Calculated properties

Calculations on the (11-20) surface of LiCuClBr (P3m1) (9.7 Å film) with GGA-PBEsol yield an electron affinity of 3.09 eV. Calculations on the neutral V_Ag defect in AgCuIn4 intermetallic (I422) (24-atom host supercell) with r²SCAN yield a mean radial shift ⟨Δr⟩ of the defect's first neighbours (negative if inward) of -0.112 Å and a largest host-atom relaxation distance of 0.146 Å. With GGA-PBEsol, we obtain for the (100) facet of Mo3Ag2 intermetallic (C2/m) (20.4-Å-thick slab) an E_surf of 2.86 J/m^2. Calculations on Sn3PtSe4S4 (C2/m) with WC (remark: doubtful: it includes the strain energy of another functional's geometry) yield a mixing energy relative to Sn3PtS8 and Sn3PtSe8 in the R-3m structure of 2.534 meV per atom. With HSEsol, we obtain for the (110) facet of zinc-blende CdSe (F-43m) (4.4-Å-thick slab) an IP of 6.40 eV. Measurements on CdSe (phase not stated) find an ionisation energy of 6.62 eV (single crystal, (110) face, 1x1 surface). Calculations on a 2D sheet of Cu2SO4 (Fddd) (2-layer stack) with r2SCAN+D4 yield an electron affinity of 3.27 eV. With GGA-PBE, we obtain for Li2AgSn intermetallic (F-43m) an a of 6.590 Å, a theoretical density of 5.581 g/cc, an average nearest-neighbor distance of 2.854 Å and a minimum distance between any two atoms of 2.854 Å. Experimentally, it has a = 6.552 Å (diffraction). Calculations on the (001) facet of face-centered tetragonal In (4.6-Å-thick slab) with PW91 (remark: doubtful) yield a density of states within about 0.2 eV of the Fermi energy of 0.819 states/eV per atom. With GGA-PBE, we obtain for Pb3Cd3Se2STe3 (Cm) a formation energy from the elements of -0.41 eV per atom. With DFT-LDA, we obtain for TiMn2 Laves phase a density of states within about 0.4 eV of the Fermi energy of 1.286 states/eV per atom. With PET-MAD-S 1.6 (machine-learned potential), we obtain for a neutral Pt vacancy in PtPdSi (I-4m2) (24-atom cell, from the pure elements) (remark: doubtful) a formation enthalpy of 2.01 eV. Calculations on the Mn_Ti defect in β-TiCl3 (1/6 substitution) with rev-vdW-DF2 yield a density of states within about 0.4 eV of the Fermi energy of 0.349 states/eV per atom, a degree of spin polarisation around EF of 10.40 %, a cell spin magnetic moment of 4.997 μB and a maximum local spin moment of 4.265 μB. With PET-MAD-S 1.6 (machine-learned potential), we obtain for the (001) facet of Na3AsS4 (I-43m) (14.0-Å-thick slab) an E_surf of 0.30 J/m^2. With DFT-LDA, we obtain for the (010) facet of Fe3Co intermetallic (Cmmm) (8.1-Å-thick slab) a calculated energy gap of 0.00 eV. With r²SCAN, we obtain for Zn3Al5 intermetallic (P2/m) (remark: doubtful: the k-mesh, or the interpolation on it, may be too coarse) a density of states within about 0.4 eV of the Fermi energy of 0.295 states/eV per atom. Calculations on the N_O defect (3-fold site) in zirconium oxide (ZrO2) (Pca21) (N doping level: 12.5%) with r²SCAN yield an a of 5.297 Å, a b of 5.099 Å, a lattice constant c of 5.145 Å, a doped-site bond distance d_avg, averaged over the 3 nearest neighbours of 2.189 Å and a relative variation of the volume per atom of 1.488 %.